Simulation summary

Crystal & Symmetry & Case & experimental value & Theory & Remark & Result \\
\hline
Ge5Si9 & R3m & +1.5% [0001] uniaxial strain & - & LDA & - & average electron effective mass 0.26 m_e \\
B2GaN2P & Amm2 & - & - & SevenNet-0 (machine-learned potential) & doubtful: it includes the strain energy of another functional's geometry & formation energy per atom -0.3 eV/atom \\
Te & Pm-3m & - & - & LDA & - & DOS near EF (about ±0.2 eV) 0.585 states/eV per atom; average Fermi velocity 15.50 10⁵ m/s \\
GaN7Sc6 & R-3m & - & - & PBEsol & doubtful: the gap is so narrow that the bands may be crossed or inverted & computed direct gap Eg,dir 1.044 eV \\
PbCdSSe & Pmm2 & on the lattice of PbZnSSe & - & r2SCAN & - & harmonic mean of the directional hole effective masses 0.600 m_e \\
SnTa2Zn & Pmmm & - & - & PBE & - & lattice constant a 2.915 Å; unit cell dimension b 4.326 Å; lattice parameter c 5.766 Å; density 12.47 g cm⁻³; mean nearest-neighbour (NN) spacing 2.832 Å; shortest Ta nearest-neighbour distance 2.781 Å \\
Cr3Fe3Sn2 & P-6m2 & +2% [0001] uniaxial strain & - & revTPSS & - & net magnetization 0.9 Bohr magnetons per atom \\
AsCaClSr & Pmmm & - & - & PBEsol+D3(BJ) & - & volume 26 Å3/atom \\
Ni3Pd & C2/m & - & Ni0.75Pd0.25 (alloy, Fm-3m): saturation moment per atom 0.59 μB & PBE & - & net magnetization 0.6 Bohr magnetons per atom \\
TaNbS4 & P-6m2 & +1.6% biaxial strain in the (0001) plane & - & rVV10 & - & ε⊥ (normal to the (0001) plane) -0.828 % \\
Li3PS4 & I-42m & - & - & optB88-vdW & - & volume 20 Å3/atom \\
Ge2Si2TaTi & C2 & - & - & PET-OMat-S (machine-learned potential) & - & formation energy per atom -0.4 eV/atom \\